First-principles data

formula & symmetry & system & method & remark & result & lab value \\
\hline
B2 PdAl & Pm-3m & +1.12% shear strain between [110] and [001] & MACE-MPA-0 (machine-learned potential) & - & strain-induced change in total energy 0.431 meV per atom; σ$_{shear}$ 0.861 GPa & - \\
Y$_2$AuPd & Fm$\bar{3}$m, no. 225 & cell parameters taken from Y$_2$RhPd & LDA+SOC & - & density of states within about 0.2 eV of the Fermi energy 0.713 states/eV per atom; mean magnitude of the group velocity on the Fermi surface 4.863 10⁵ m/s & - \\
SbTeO & I4/mmm, no. 139 & - & r2SCAN meta-GGA & - & volume per atom 22.2 Å3/atom & - \\
TaPt$_2$ & Cmcm, no. 63 & uniaxially strained by -1.5% along [100] & r2SCAN meta-GGA & without LO-TO splitting & maximum zone-center phonon frequency (no LO-TO splitting) 189 cm-1 & - \\
Sc2InAl3N6 & P-3m1 & -0.8% biaxial strain in the (0001) plane & PET-OMAD-S (machine-learned potential) & - & average κ$_L$ at room temperature 13.87 W/(m·K); phonon thermal conductivity perpendicular to the c-axis at room temperature 15.04 W/(m·K); c-axis component of the lattice thermal conductivity tensor at room temperature 11.53 W/(m·K); average lattice thermal conductivity of the isotopically pure crystal at room temperature 13.88 W/(m·K) & - \\
Li3TaS4 & P-43m & - & PBEsol+SOC & doubtful & electron effective mass 1.94 m_0 & - \\
MgSc2Pd3 & P4/mmm & +2.4% uniaxial strain along [110] & DFT (PBEsol) & - & volume per atom 17.0 Å3/atom & - \\
RbPtH$_2$ & Cmcm, no. 63 & - & r²SCAN+D3(BJ) & doubtful: the k-mesh, or the interpolation on it, may be too coarse & density of states within about 0.2 eV of the Fermi energy 0.108 states/eV per atom & - \\
Ga$_5$P$_4$As & I$\bar{4}$m2, no. 119 & - & DFT-LDA & doubtful & electron effective mass 0.25 m_0 & - \\
KNaAg2C4N4 & P2/m & - & mTASK & - & computed bandgap energy 4.62 eV & - \\
PtSnO & P3m1 & - & HSE06 hybrid DFT & doubtful: it includes the strain energy of another functional's geometry & ΔH$_f$ -0.47 eV per atom & - \\
CsBe$_2$Cl$_5$ & C2, no. 5 & - & DFT (PBEsol) & - & average electronic part of the relative permittivity 2.776; zero-frequency electronic refractive index (directional average) 1.666 & - \\
ZrPtS$_3$Te & P3m1, no. 156 & +1% (0001) biaxial strain, out-of-plane dimension fixed & rVV10 & - & lowest Γ-point phonon frequency excluding acoustic modes (imaginary reported as negative) 26.79 cm-1 & - \\
Rb$_3$K$_3$Te$_2$SSe$_3$ & R3, no. 146 & - & DFT (PBEsol) & - & longitudinal sound speed in the polycrystalline material 2.764 km s⁻¹; polycrystalline transverse sound velocity 1.487 km s⁻¹; θ$_D$^el 147.7 K & - \\
hcp cadmium & P6$_3$/mmc, no. 194 & uniaxially strained by -0.75% along [11$\bar{2}$0] & r2SCAN meta-GGA & doubtful: the k-mesh, or the interpolation on it, may be too coarse & ρ(300 K) 11.8 uOhm cm & unstrained Cd (P63/mmc): resistivity 6.8 μΩ cm (polycrystal, 273 K, handbook value) \\
YInO$_3$ (yttrium indium oxide) & Pnma, no. 62 & at 1.5 GPa & r2SCAN meta-GGA & - & maximum distance from In to its first-shell neighbors 2.201 angstrom; relative change in volume ΔV/V$_0$ -0.914 % & - \\